Calculated properties

r2SCAN+D3(BJ) run on Zr3Se2 [I4/mmm] finished: electronic density of states near the Fermi level (within about 0.4 eV) = 0.459 states/eV per atom
PET-OMat-S (machine-learned potential) run on monoclinic Cs₂YSbTe₄ [P2/m] finished: B0 = 25 GPa
PBEsol+DMFT run on La2Mn4Al3GaC2 [I4mm] finished: largest long-lived d-shell local moment in the paramagnetic state = 1.571 μB, maximum instantaneous local moment of a d shell = 2.475 μB, QP mass enhancement = 3.439
PBEsol run on trigonal Ag₃Al₂GaS₆ [P31m] finished: polycrystalline longitudinal sound velocity = 5.110 km/s, polycrystalline transverse sound velocity = 2.587 km/s, Debye temperature from elastic constants = 329.2 K
r²SCAN run on perovskite KTaO₃, under uniaxial strain of +1% in the [111] direction (remark: without LO-TO splitting) finished: ω_max(Γ) = 533 1/cm [measured: unstrained KTaO3 (Pm-3m): highest zone-centre phonon = 546 cm⁻¹ (single crystal, 300 K, hyper-Raman scattering)]
MACE-MPA-0 (machine-learned potential) run on NiCu2Al3 [Cmmm] finished: lowest ω_opt(Γ) (< 0 if imaginary) = 28.16 1/cm
HSE06 run on monoclinic Cu₂CdSiSeTe₃ [Cm], under uniaxial strain of -3% in the [100] direction finished: computed band gap = 1.3 eV
r²SCAN run on Cu3PS4 [Pmn21], -0.8% biaxial strain in the (001) plane finished: total (electronic + ionic) dielectric constant = 10
rev-vdW-DF2 run on rhombohedral SrPtAl₂ [R-3m] finished: electronic density of states near the Fermi level (within about 0.2 eV) = 0.707 states/eV per atom, mean magnitude of the group velocity on the Fermi surface = 4.139 10⁵ m/s
evGW@r2SCAN run on BiScO3 [R3c], on the lattice of BiGaO3 finished: computed band gap = 4.3 eV
PET-OMat-S (machine-learned potential) run on rhombohedral Sc₂InGaN₄ [R3m] finished: mean atomic volume = 11 A^3/atom
r2SCAN+rVV10 run on trigonal HfTiSe₂Te₂ [P3m1], (0001) plane strained biaxially by +1% finished: mean atomic volume = 27 A^3/atom
rVV10 run on trigonal ordered PtSe₁.₅Te₀.₅ [P3m1], under uniaxial strain of +1% in the [1-100] direction finished: lowest ω_opt(Γ) (< 0 if imaginary) = 33.35 1/cm
PBEsol run on trigonal Co₂ZnGe₂ [P-3m1] finished: mean atomic volume = 13 A^3/atom
PET-OMat-S (machine-learned potential) run on tetragonal Ba₂HfS₂Se₂ [I4/mmm], +2.4% biaxial strain parallel to (001), zero out-of-plane strain (remark: without LO-TO splitting) finished: ω_max(Γ) = 274 1/cm
HSE06 run on monoclinic K₂ThCu₂S₄ [C2/m], (100) plane strained biaxially by +0.5% finished: computed smallest direct gap = 2.003 eV [measured: unstrained K2ThCu2S4 (C2/m): optical gap = 2.17 eV (at an unstated temperature, by optical spectroscopy)]